According to GW (G0W0@PBE), Tl$_3$SbO$_3$ [R3m, No. 160] has a theoretical band gap of 1.75 eV.

According to LDA, Zn$_2$SnGeO$_6$ [R3, No. 146] (-2.4% biaxial strain in the (0001) plane) has a theoretical smallest direct gap of 2.358 eV.

According to PBEsol, ordered Ge$_{0.5}$Si$_{0.5}$C [P3m1, No. 156] (P3m1 order with 38% unlike pairs) has a volume of 11.2 Å³ per atom.

At the PBEsol level, Rh [Fm-3m] shows a bulk modulus of 298 GPa. As measured, it has a bulk modulus of 270.4 GPa (298 K, isothermal).

According to r2SCAN+rVV10, ordered SnS$_{1.5}$Te$_{0.5}$ [P3m1, No. 156] has a density of states within about 0.2 eV of the Fermi level of 0.211 states/eV per atom.

According to PET-OMat-S (machine-learned potential), Ru2GeSi [P21] (remark: without LO-TO splitting) has a highest zone-center phonon frequency of 410 cm⁻¹.

According to PBE, ordered Sc$_{0.6}$In$_{0.4}$N [C2/m, No. 12] (-2.25% uniaxial strain along [001]) has an energy relative to the unstrained cell of 6.567 meV/atom and a uniaxial stress, positive in tension of -7.467 GPa.

At the MACE-MPA-0 (machine-learned potential) level, AuAg$_2$PdIn [R3m, No. 160] (-1.2% biaxial strain in the (0001) plane) shows an energy relative to the unstrained cell of 1.603 meV/atom and a mean in-plane stress, positive in tension of -1.197 GPa.

According to PET-OMat-S (machine-learned potential), SnAlAsSe [P4/mmm, No. 123] (remark: without LO-TO splitting) has a highest zone-center phonon frequency of 178 cm⁻¹.

According to PBE, B1 strontium oxide (at 20 GPa) has a volume of 15.0 Å³ per atom. When SrO (Fm-3m) at ambient pressure is measured, the volume is 17.01 Å³/atom (diffraction).

At the CHGNet 0.3.0 (machine-learned potential) level, Nd2CuO4 [I4/mmm] (+1.5% biaxial strain in the (001) plane) shows an energy relative to the unstrained cell of 5.446 meV/atom and a mean in-plane stress, positive in tension of 4.186 GPa.

According to revPBE+D3, SnSTe [P3m1, No. 156] has a density of states within about 0.4 eV of the Fermi level of 0.316 states/eV per atom.

According to PBE+D3(BJ), Pd3P2S8 [P-3m1] (-0.5% biaxial strain in the (0001) plane) has a hole mass (harmonic mean over directions) of 1.199 m_e, an energy relative to the unstrained cell of 0.143 meV/atom and a mean in-plane stress, positive in tension of -0.144 GPa.

At the HSE06@PBE level, a 2D slab of Sn$_3$ZnO$_4$ (+1.5% biaxial strain in its plane) (remark: doubtful) shows an ionization potential of 5.93 eV.

At the PET-MAD-S 1.6 (machine-learned potential) level, Ba2TiMoO6 [P4/mmm, tetragonal] shows a shear modulus (Hill average) of 104.1 GPa, a Young's modulus (Hill average) of 259.2 GPa, an elastic constant C11 of 311.5 GPa, an elastic constant C12 of 103.1 GPa, an elastic constant C13 of 101.4 GPa and an elastic constant C33 of 289.8 GPa.

According to SCAN, MnRhAsBi [P3m1, No. 156] has a theoretical band gap of 0.00 eV.